Computed values

GGA-PBE run on ordered InSe₀.₅S₀.₅ in Pmn2₁, P = 4 GPa finished: volume = 23.4 Å³/atom
HSE06@PBE run on MgGeO₂ in P4mm finished: calculated smallest direct gap = 2.483 eV
rev-vdW-DF2 run on CuBiNH in R3m finished: calculated band gap = 0.16 eV
GGA-PBE run on rocksalt rubidium chloride, P = 1.5 GPa (remark: without LO-TO splitting) finished: highest zone-center phonon frequency = 126 cm-1; vs observed: RbCl (Fm-3m): highest zone-centre phonon = 118 cm⁻¹ (film, far-infrared transmission)
rev-vdW-DF2 run on SI in Aea2 finished: mean electron effective mass = 0.74 m_e
GGA-PBE run on AgTlBi2O7 in I-4m2, at 2.5 GPa finished: calculated band gap = 0.00 eV
GGA-PBEsol run on polar orthorhombic zirconium dioxide, -1% biaxial strain parallel to (001) finished: longest distance from Zr to its first shell of neighbours = 2.236 Å, strain normal to the (001) plane = 0.694 %
GGA-PBEsol run on In₄NPAs₂ in Cm, +2.4% biaxial strain parallel to (001) finished: volume = 24.4 Å³/atom
GGA-PBE run on KCoO₂ in I4̄, +0.75% biaxial strain parallel to (001) finished: volume = 15.1 Å³/atom; vs observed: unstrained KCoO2 (P4/nmm): volume = 14.36 Å³/atom (diffraction)
r²SCAN run on Ir2PtPdSi4 in Pm, -0.8% biaxial strain in the (001) plane finished: volume = 14.5 Å³/atom
HSE06@PBE run on ordered InCl₀.₅Br₀.₅, free-standing 2D crystal (remark: doubtful) finished: ionization energy = 5.45 eV
GGA-PBEsol run on GeSi₂N₄ in Imma, +1.6% biaxial strain in (001), no Poisson relaxation finished: mean distance to the nearest neighbour = 1.846 Å, shortest distance from Ge to its first shell of neighbours = 1.982 Å, longest distance from Ge to its first shell of neighbours = 1.984 Å
GGA-PBEsol run on CaAl₂HfO₆ in Pmma, ordered Pmma structure with 33% unlike-atom pairs finished: energy relative to the Imm2 order = 53.05 meV/atom
HSE06@PBE run on PZO in Amm2 finished: calculated band gap = 3.68 eV
GGA-PBEsol run on β-gallium(III) oxide, +2.25% shear, axes [001] and [010] finished: energy relative to the unstrained cell = 0.755 meV/atom, shear stress = 1.020 GPa
GGA-PBE run on lanthanum scandate in P3m1 (remark: without LO-TO splitting) finished: highest zone-center phonon frequency = 566 cm-1